Computed values

1. In2Ge2O7 (P2_1/c, No. 14): r2SCAN density 5.73 g/cm^3, energy above the lowest-energy combination of other phases 11 meV per atom, atomisation energy per atom 4.78 eV per atom
2. MnPt2Se6(201) surface (C2/m, No. 12): r2SCAN work function φ 5.4 eV
3. Ti3GeO8 (Amm2, No. 38): r2SCANh ΔE_f -3.0 eV per atom
4. Bi2Ge2S5 (Pnma): r2SCAN+rVV10 ΔE_f -0.3 eV per atom
5. ordered Mg0.5Hg0.25Zn0.25Se(102) surface (I-42m, No. 121): r2SCAN surface energy γ 0.4 J/m2
6. ZrTiS6 (Pm): r2SCAN+rVV10, averaged at 300 K ⟨m_h*⟩ 0.86 m0
7. Cu2InGaTe4 (I-42m): r2SCAN cell volume per atom 29 Å^3/atom
8. LaI2 (I4/mmm, No. 139): vdW-DF3-opt2 cell volume per atom 35 Å^3/atom; vs experiment: volume 35.81 Å³/atom (diffraction)
9. RbLuZnSe3 (Cmcm, No. 63), gap: own, wavelength: 589, thickness: 500: r2SCAN with independent particles and r2SCANh's gap, where absorption reaches 1 per μm photon energy at which the absorption coefficient reaches 1 μm⁻¹ 3.38 eV
10. Hf4TiC5 (I4/m): isotropic Eliashberg theory in r2SCAN T_c (iso. Eliashberg, r2SCAN) 0.0 K
11. Y2CTe (R-3m): HSE06 computed band gap 0.0 eV
12. Sc3Al5O12 (Ia-3d, No. 230): r2SCAN density 3.86 g/cm^3, energy above the lowest-energy combination of other phases 27 meV per atom, atomisation energy per atom 6.69 eV per atom
13. ordered In0.5Al0.5Sb (R3m, No. 160): r2SCAN cell volume per atom 32 Å^3/atom
14. Ca6ZrS8 (Fm-3m): Boltzmann equation in r2SCAN κ_ph anisotropy ratio (max/min, 300 K, r2SCAN-BTE) 1.00, worst-direction phonon thermal conductivity k_ph at 300 K (Boltzmann transport, r2SCAN) 5.92 W/mK, mean relative phonon linewidth at 300 K (r2SCAN) 1.0 %, average lattice thermal conductivity at 300 K from the Boltzmann transport equation with r2SCAN 5.92 W/mK
15. Nd2S3 (Pnma, No. 62): r2SCAN density 5.34 g/cm^3, energy above the lowest-energy combination of other phases -53 meV per atom; vs experiment: density 5.46 g/cm³ (orthorhombic, 298 K)
16. Ca2CdP2 (Cmc2_1, No. 36): TASK computed offset of the lowest direct gap above the band gap from the TASK meta-GGA 0.11 eV
17. Ti2Re (P-3m1, No. 164): r2SCAN cell volume per atom 16 Å^3/atom
18. ordered ZnSe0.2S0.8 (I-4, No. 82): r2SCAN computed Kane energy E_P of the lowest direct interband transition 11.54 eV
19. MnCo2Ga4(312) surface (P4/mmm, No. 123): r2SCAN work function φ 4.3 eV
20. TiOF (P4/mmm, No. 123): r2SCAN density 4.29 g/cm^3, energy above the lowest-energy combination of other phases 0 meV per atom, atomisation energy per atom 6.18 eV per atom, electronic DOS g(E_F) 0.38 per eV per atom; vs experiment: TiOF (rutile, P42/mnm): density 4.22 g/cm³ (X-ray density, X-ray cell)
21. MoO2 (Pnma, No. 62): r2SCAN+U shear elastic modulus 78 GPa, Young's modulus E 205 GPa
22. TaSbO4 (P-1), temperature: 300: Boltzmann equation in the hybrid HSE06 average lattice thermal conductivity at 300 K from the Boltzmann transport equation (HSE06) 1.44 W/mK, lattice thermal conductivity along the least conductive direction at 300 K (BTE, HSE06) 1.28 W/mK, anisotropy factor κ_lat(max)/κ_lat(min) at T = 300 K from the BTE with the HSE06 hybrid functional 1.24, average phonon linewidth as a percentage of frequency at 300 K from a BTE calculation at the HSE06 level 7.59 %, proportion of lattice thermal conductivity due to interband phonon tunnelling at 300 K (Boltzmann transport, HSE06) 45.39 %
23. KGaTe2 (I-42d): r2SCANh ΔE_f -0.8 eV per atom
24. La5Pt2 (C2/c): r2SCAN (remark: the magnetic order is undecided) magnetic moment 0.1 μ_B/atom
25. Y5In2O2 (Imma, No. 74), wavelength: 633, thickness: 10: r2SCAN minimum ħω_p over polarizations 1.61 eV, intermediate principal plasma energy normalized to the largest 0.69, reflectivity at 633 nm 49 %, plasmonic FOM (−Re ε/Im ε) at 633 nm 0.00, CIELAB lightness 73, CIELAB a* 1
26. Hf3Cu4Ga4 (Immm, No. 71): r2SCAN density 10.49 g/cm^3, energy above the lowest-energy combination of other phases 4 meV per atom, atomisation energy per atom 4.61 eV per atom, electronic DOS g(E_F) 0.29 per eV per atom
27. InZr4S8(0001) surface (R-3m, No. 166): r2SCAN surface energy γ 0.1 J/m2
28. Sc3VO6 (Ia-3, No. 206): r2SCAN+U magnetic moment 0.0 μ_B/atom
29. PtSi3P2 (P1): TASK computed band gap 0.9 eV
30. ZnCrO4 (Cmcm, No. 63): r2SCAN+rVV10 cell volume per atom 12 Å^3/atom
31. In4Se(312) surface (I4/m, No. 87): r2SCAN+rVV10 surface energy γ 0.5 J/m2
32. RhZn6 (Cmmm, No. 65): vdW-DF-cx cell volume per atom 15 Å^3/atom